When GeTe (Fm-3m) at ambient pressure is measured, the volume is 26.81 Å³/atom (diffraction). SevenNet-l3i5 (machine-learned potential) predicts that rhombohedral germanium telluride (at a pressure of 1.5 GPa) has a volume of 27.0 Å³ per atom.
PBE gives Cs2Ge2Cl3Br3 in Cm a volume of 35.8 Å³ per atom.
PET-MAD-S 1.6 (machine-learned potential) gives Al7InN8 in Cmmm a volume of 8.9 Å³ per atom.
PBEsol gives Pd4Se in P-421c (ε_[001] = +1.5%, uniaxial) a volume of 15.4 Å³ per atom.
Experimentally, Si3N4 (P63/m) at ambient pressure has a volume of 10.40 Å³/atom (295 K, diffraction). PBEsol gives willemite-II Si3N4 in I-43d (at 4 GPa) a volume of 9.5 Å³ per atom.
When unstrained CaH2O2 (P-3m1) is measured, the volume is 10.96 Å³/atom (298 K, diffraction). PBE+D3(BJ) gives portlandite CaH2O2 (+0.75% (0001) biaxial strain) a volume of 10.7 Å³ per atom.
PBE+D3(BJ) predicts that beta-indium monoselenide in P63/mmc (+0.5% (0001) biaxial strain) has a volume of 29.6 Å³ per atom.
PBE predicts that GaAlNP in P3m1 (+1% (0001) biaxial strain) has a volume of 16.0 Å³ per atom.